First-principles data

## orthorhombic LaNi4Si (lanthanum nickel silicide) [Cmmm, no. 65]
PBEsol results
volume: 13.9 Å³/atom

## LuFeGe2 [Cmcm], -3% biaxial strain in the (001) plane
PBEsol results
volume: 16.6 Å³/atom

## hexagonal Sc4GaC2Bi [P-6m2, no. 187]
BEEF-vdW results
volume: 18.3 Å³/atom

## tetragonal Sn4GeTe5 [I4/mmm, no. 139], +1.5% strain applied along the [001] axis
MS0 results
volume: 30.7 Å³/atom

## K2PbCd2Te4 [C2/m], -1% uniaxial strain along [100]
r²SCAN results
volume: 35.7 Å³/atom

## NbMo3Se6Te2 [P3m1], +0.8% biaxial strain in the (0001) plane
r²SCAN+D3(BJ) results
volume: 22.3 Å³/atom

## tetragonal Ir-Rh compound Ir3Rh5 [P4/mmm, no. 123]
r²SCAN-L results
volume: 14.2 Å³/atom

## Mn3NP [Cmcm], no spin
r²SCAN results
volume: 9.8 Å³/atom

## hexagonal Sr-Ag-Zn compound SrAg4Zn [P-6m2, no. 187], +2% equibiaxial strain in (0001)
SevenNet-0 (machine-learned potential) results
volume: 22.4 Å³/atom

## Ga2Al3B3As8 [P-6m2]
MACE-MPA-0+D3(BJ) (machine-learned potential) results
volume: 20.5 Å³/atom

## cubic SnK2I6
PET-OMat-S (machine-learned potential) results
volume: 45.5 Å³/atom

## orthorhombic germanium(II) oxide [Pnma, no. 62]
r²SCAN+rVV10 results
volume: 15.3 Å³/atom

## titania-B
r²SCAN results
volume: 12.0 Å³/atom
experiment: TiO2 (P42/mnm): volume 10.41 Å³/atom (diffraction)

## B1 indium monoselenide, at 1.5 gigapascals
HSE06 results
volume: 24.4 Å³/atom

## hexagonal Mg-Zn-Sn compound MgZnSn [P63/mmc, no. 194]
PET-OMat-S (machine-learned potential) results
volume: 21.2 Å³/atom

## orthorhombic Ti3VO8 (titanium vanadium oxide) [Immm, no. 71], +0.75% equibiaxial strain in (100)
r²SCAN results
volume: 10.4 Å³/atom